Simulation summary

PBEsol gives the (11-20) surface of Cd2SeTe (R3m) (8.9 Å film) an electron affinity of 4.16 eV. r2SCAN predicts that InGa₂Sb₃ (010) (Cm) (d_slab = 13.5 Å) has an electron affinity of 3.96 eV. r2SCAN+D3(BJ) predicts that a sheet of AlSe (C2/m) (1-layer) has an electron affinity of 3.37 eV. PBE+D3(BJ) predicts that a sheet of BiSb₃Se₃Te₃ (Cm) (1-layer) (remark: doubtful) has an electron affinity of 4.69 eV. PBE predicts that the (11-20) surface of CuPt-ordered In2AsSb (R3m) (4.5 Å film) has an electron affinity of 3.70 eV. LDA gives chalcopyrite CuGaSe₂ (110) (I4̄2d) (d_slab = 5.9 Å) an electron affinity of 4.97 eV. In experiments on CuGaSe2 (I-42d), the electron affinity is 4 eV. PBEsol predicts that GaAlNAs (112̄0) (P3m1) (d_slab = 8.8 Å) has an electron affinity of 4.15 eV. HSE06 predicts that diamond cubic Si (111) (H-terminated 6.3 Å slab) has an electron affinity of 3.22 eV. PBEsol+D3 gives β-Ga₂O₃ (100) (d_slab = 11.9 Å) an electron affinity of 4.87 eV. Measurements on it find an electron affinity of 4 eV (single crystal, (100) face, photoemission spectroscopy). HSE06@PBE predicts that TlBS₃ (010) (P2₁/c) (d_slab = 17.6 Å) has an electron affinity of 2.62 eV. PBE+D3(BJ) gives a sheet of Sn₄Se₃S₅ (Cm) (1-layer) (remark: doubtful) an electron affinity of 5.29 eV. PBE+D3(BJ) predicts that a sheet of SnGeSb₄Te₈ (Cm) (1-layer) (remark: doubtful) has an electron affinity of 4.69 eV. r2SCAN predicts that the (11-20) surface of AlBN2 (P3m1) (8.6 Å film) has an electron affinity of 2.17 eV. r2SCAN predicts that the (11-20) surface of CsCd4As3 (R-3m) (9.0 Å film) has an electron affinity of 3.49 eV. rVV10 gives a sheet of WMoSTe₃ (C2/m) (1-layer) (remark: doubtful) an electron affinity of 3.67 eV. LDA predicts that a sheet of IrBr₃ (C2/m) (2-layer) has an electron affinity of 4.34 eV. PBE+D3(BJ) gives a sheet of beta-PbO (Pbcm) (1-layer) an electron affinity of 2.03 eV. WC gives a (0001) film of Y2O3 (about 10 Å thick) an electron affinity of 0.48 eV. LDA gives CsTlClI (110) (P4mm) (d_slab = 3.5 Å) an electron affinity of 2.30 eV. WC gives the (110) surface of zinc-blende SiGe (F-43m) (7.9 Å film, hydrogen-capped) an electron affinity of 3.41 eV. LDA predicts that a sheet of HfZrO₃Te (Pmm2) (1-layer) (remark: doubtful) has an electron affinity of 4.23 eV. PBE predicts that the (100) surface of HfSiO4 (P-421m) (6.7 Å film) has an electron affinity of 4.14 eV. PBE+rVV10L predicts that a sheet of SnGeTeSe (remark: doubtful) has an electron affinity of 3.70 eV. LDA gives a sheet of SnZnSSe (R3m) (3 layers) (remark: doubtful) an electron affinity of 4.08 eV. TPSS gives a sheet of SnSb2Te4 (R-3m) (1 layer) an electron affinity of 4.23 eV. r2SCAN predicts that YSc₃InN₅ (010) (Imm2) (d_slab = 4.6 Å) has an electron affinity of 2.32 eV. BLYP gives CuGaO₂ (100) (Pna2₁) (d_slab = 13.3 Å) an electron affinity of 4.64 eV. r2SCAN+D3(BJ) predicts that a sheet of W₂Se₃S (Cm) (2-layer) (remark: doubtful) has an electron affinity of 3.76 eV. PBE gives ZrTiO₄ (010) (P2₁2₁2) (d_slab = 12.8 Å) an electron affinity of 3.90 eV. PBE+D3(BJ) gives Al₃PAs₂ (112̄0) (P3m1) (d_slab = 8.0 Å) an electron affinity of 4.25 eV. PBE predicts that Hg₄ZnTe₅ (100) (I4̄m2) (d_slab = 4.6 Å) has an electron affinity of 3.78 eV. LDA gives zinc-blende CuI (110) (d_slab = 19.0 Å) an electron affinity of 3.63 eV. Experiment gives CuI (F-43m) an electron affinity of 3 eV.